Calculated properties

compound  symmetry  system  method  remark  result  measured
alpha-quartz-type GaAsO$_4$  No. 152  -  HSE06 hybrid DFT  -  calculated E$_g$ (direct) 5.49 eV  -
AlFeHf  No. 63  -  r²SCAN, from the Fermi surface  -  average plasma frequency 2.99 eV  -
Ti$_3$ZrO$_8$  No. 13  (010) facet  r2SCAN meta-GGA  -  E$_{ad}$ of NH$_3$ on a metal(loid) cation -1.37 eV  -
YMg5Zn14O(OH)20F19  P1  -  r2SCAN meta-GGA  -  bulk modulus K 104 GPa  -
AlOsRu$_6$Ti$_6$  No. 148  (4$\bar{3}$$\bar{1}$1) facet  r2SCAN meta-GGA  -  E$_{surf}$ 3.12 J/m2  -
BiTl$_3$I$_6$  No. 14  -  r²SCAN+rVV10  -  calculated E$_g$ 2.61 eV  -
WKO$_3$  No. 194  (11$\bar{2}$0) facet  r2SCAN meta-GGA  -  workfunction 3.38 eV  -
W$_3$Te$_2$S$_4$  No. 15  -  r²SCAN+rVV10  -  net magnetic moment μ 0.00 μB/atom  -
WInTlO$_6$  No. 150  -  HSE06 hybrid DFT  -  volume per atom 12.7 A^3/atom  -
CuSc2Ti5O14  P-1  -  r²SCAN+U  -  calculated E$_g$ (direct) 2.17 eV  -
CoPt4  I4/mmm  -  DFT (PBEsol)  -  maximum on-site magnetic moment 1.97 Bohr magnetons; saturation magnetization 0.00 T; magnitude of the spin polarization at the Fermi level 0.00 %; FM stabilisation energy against the most favourable competing order -5 meV per magnetic atom  -
MnCrB$_8$  No. 10  -  r2SCAN meta-GGA  the magnetic order is undecided  maximum on-site magnetic moment 0.73 Bohr magnetons; saturation magnetization 0.13 T; magnitude of the spin polarization at the Fermi level 10 %; FM stabilisation energy against the most favourable competing order 0.0 meV per magnetic atom  -
CdCl$_2$  No. 164  (01$\bar{1}$3) facet  r²SCAN+rVV10  -  E$_{surf}$ 0.24 J/m2  -
Sn$_{14}$Al$_{27}$AgTe$_{14}$  No. 1  -  HSEsol  -  formation energy per atom -0.15 eV/atom  -
Mg$_2$B$_3$C$_3$  No. 193  compare: mixture  BEEF-vdW against the same mixture  -  BEEF-vdW energy relative to the mixture of competing phases 80 meV/atom  -
LiNiCuZnSb2  I212121  -  r²SCAN+rVV10  -  formation energy per atom -0.26 eV/atom  -
Be$_3$ZnCd$_4$S$_8$  No. 7  -  r²SCAN+rVV10  -  shear modulus 31 GPa; modulus of elasticity 82 GPa  -
Mg$_7$CaO$_8$  No. 225  -  an estimate of Ce³⁺'s light (PBEsol ΔSCF and a learned potential's force constants, scaled to measurement)  -  predicted energy of the 5d–4f luminescence of Ce³⁺ 2.83 eV  -
Nb$_3$N  No. 62  (102) facet  r2SCAN meta-GGA  -  E$_{surf}$ 2.44 J/m2  -
BiK$_2$RbSe$_3$  No. 198  (210) facet  r²SCAN+rVV10  -  E$_{surf}$ 0.41 J/m2  -
MgCa$_2$Se$_2$F$_2$  No. 166  -  r2SCAN meta-GGA  -  D$_{calc}$ 3.76 g/cm³; energy relative to competing phases 113 meV/atom; cohesive energy 4.67 eV/atom  -
Al$_2$CS  No. 115  -  r2SCAN meta-GGA  -  calculated E$_g$ 0.80 eV  -
NiPt4Ga2  Ibam  -  r2SCAN meta-GGA  -  volume per atom 14.5 A^3/atom  -
Ni$_2$SiO$_4$  No. 227  -  r²SCAN+U+rVV10  -  volume per atom 9.3 A^3/atom  volume = 9.30 Å³/atom (296 K, diffraction)
TlAcTe2  R-3m  -  r²SCAN+rVV10  -  formation energy per atom -1.33 eV/atom  -
Fe$_3$Mn$_2$O$_2$  No. 139  -  r2SCAN meta-GGA  -  D$_{calc}$ 6.46 g/cm³; energy relative to competing phases 181 meV/atom; cohesive energy 4.64 eV/atom; density of states at the Fermi level 0.50 per eV per atom  -
La2Al2B9  I4/mmm  -  DFT (PBEsol)  -  net magnetic moment μ 0.00 μB/atom  -
PtThGe  No. 216  (110) facet  r2SCAN meta-GGA  -  E$_{surf}$ 1.46 J/m2  -
AgInS$_2$O$_8$  No. 12  (001) facet  r2SCAN meta-GGA  -  E$_{surf}$ 0.33 J/m2  -
La2Ir2O7  Fd-3m  species: O2  r2SCAN meta-GGA  -  energy cost of O$_2$ loss 2.87 eV per molecule; first-stage gravimetric O$_2$ release capacity 4.5 %  -
Sc$_2$Cd$_3$Ge$_3$O$_{12}$  No. 230  vacant oxygen site  r²SCAN, against HSE06's band edges  -  donor energy level below the bottom of the conduction band 1.55 eV; ionization energy of the deepest defect level, measured from the nearer band edge 1.55 eV  -
Al$_2$CO  No. 33  -  derived from HSE06, and from the study of doping limits (r²SCAN, against HSE06's band edges)  -  energy span from the hole-doping limit to the electron-doping limit 1.85 eV  -